* defect chalcopyrite ZnIn2Se4: DFT (LDA) calculated smallest direct gap 0.754 eV [experiment: smallest direct gap = 1.82 eV (thiogallate, 300 K, optical)]
* orthorhombic Ca3AsSb (space group Pmm2): LAK elastic Debye temperature 241.0 K
* tetragonal Ba2ZrPbO6 (space group P4/mmm): DFT-PBE (remark: doubtful) hole mass (harmonic mean over directions) 1.242 m_e
* BiSbSe2Te, 2D form: DFT-PBEsol (remark: doubtful) ionization potential 5.69 eV
* orthorhombic Cu4In3Sn (space group Pmm2), [001] axis strained uniaxially by +2.4%: DFT-r2SCAN density of states within about 0.2 eV of the Fermi level 0.291 states/eV per atom, uniaxial stress, positive in tension 2.647 GPa
* Li5Sb (space group R32), +1.6% biaxial strain in the (0001) plane, other dimensions held: PET-MAD-S 1.6 (machine-learned potential) energy relative to the unstrained cell 1.486 meV/atom, mean in-plane stress, positive in tension 0.789 GPa
* monoclinic CrTiCN (space group Cm): DFT-PBEsol shortest distance from Ti to its first shell of neighbours 2.083 Å, longest distance from Ti to its first shell of neighbours 2.112 Å
* tetragonal FeCo2Pd2 (space group I4/mmm): TPSS net magnetic moment 1.40 μB per atom
* orthorhombic PtPdSi2 (space group Pmn21), ε_biax = -2% in the (001) plane: DFT (LDA) volume 14.3 Å³ per atom
* monoclinic Al3PAsSb (space group Cm): DFT (LDA) (remark: doubtful: it includes the strain energy of another functional's geometry) formation energy -0.38 eV per atom
* C15 ZrMo2 (space group Fd-3m): PET-OMat-S (machine-learned potential) volume 18.4 Å³ per atom [experiment: volume = 18.36 Å³/atom (diffraction)]
* orthorhombic InSc3N4 (space group Pmm2), ε_biax = +3% in the (001) plane: DFT-r2SCAN lattice constant a 3.838 Å, lattice constant b 4.689 Å, lattice constant c 6.242 Å, density 4.519 g/cm³, mean distance to the nearest neighbour 2.127 Å, shortest distance from Sc to its first shell of neighbours 2.084 Å